Computed values

With r2SCAN+D3(BJ), we obtain for a sheet of alpha-ZrNI (Pmmn) (2 layers) a mean distance to the closest neighbouring atom of 2.419 Å, a thickness excluding van der Waals radii of 15.83 Å and an average interlayer spacing of 9.508 Å.

Calculations on In<sub>Si</sub> in ordered Pt<sub>2</sub>Ge<sub>0.5</sub>Si<sub>0.5</sub> (C2/m) (on 1 of 4 sublattice sites) with revPBE yield a density of states within about 0.4 eV of the Fermi energy of 0.295 states/eV per atom.

With HSE06, we obtain for a sheet of CuI (P3m1) (1 layer) an ionization potential of 5.58 eV. Experimentally, CuI (F-43m) has an ionisation energy of 6 eV (photoemission threshold).

Calculations on InAg<sub>3</sub> (100) (I4/mmm) (film thickness 8.4 Å) with PBE yield a mean distance to the closest neighbouring atom of 2.928 Å, an extent of the slab's atomic coordinates along the surface normal of 6.719 Å and a shortest interatomic distance d<sub>min</sub> of 2.899 Å.

Calculations on L12 AuCu<sub>3</sub> (111) (film thickness 12.9 Å) with PBE (remark: doubtful: it includes the strain energy of another functional's geometry) yield a γ<sub>surf</sub> of 1.07 J m⁻².

With r2SCAN, we obtain for C<sub>N</sub> (site 3 of 4) in α-germanium(IV) nitride (on 1 of 16 sublattice sites) a total spin magnetic moment of the cell of 1 Bohr magnetons and a highest spin moment of any atom of 0.469 Bohr magnetons.

With PBE+D3, we obtain for AgLiS (100) (Cmcm) (film thickness 9.0 Å) (remark: doubtful: it includes the strain energy of another functional's geometry) a γ<sub>surf</sub> of 0.57 J m⁻².

With PBE, we obtain for the (001) surface of NbPS (Immm) (6.0 Å film) a density of states within about 0.2 eV of the Fermi energy of 0.482 states/eV per atom.

Calculations on α-titanium (0001) (film thickness 13.9 Å) with r2SCAN yield a work function Φ of 4.54 eV. In experiments on it, the work function is 4.45 eV ((0001) face).

Calculations on rock-salt RbF (Fm-3m) with PBE yield an a-axis length of 5.740 Å. In the lab, RbF (Fm-3m) shows a = 5.64 Å (298 K).

Calculations on Pd<sub>3</sub>Li<sub>3</sub>Al<sub>2</sub> (Pmm2) with PBE yield an a-axis length of 4.263 Å, a b-axis length of 5.628 Å and a unit-cell edge length c of 4.792 Å.

With PBE, we obtain for ScVSi<sub>4</sub> (110) (F222) (film thickness 4.2 Å) a γ<sub>surf</sub> of 1.32 J m⁻².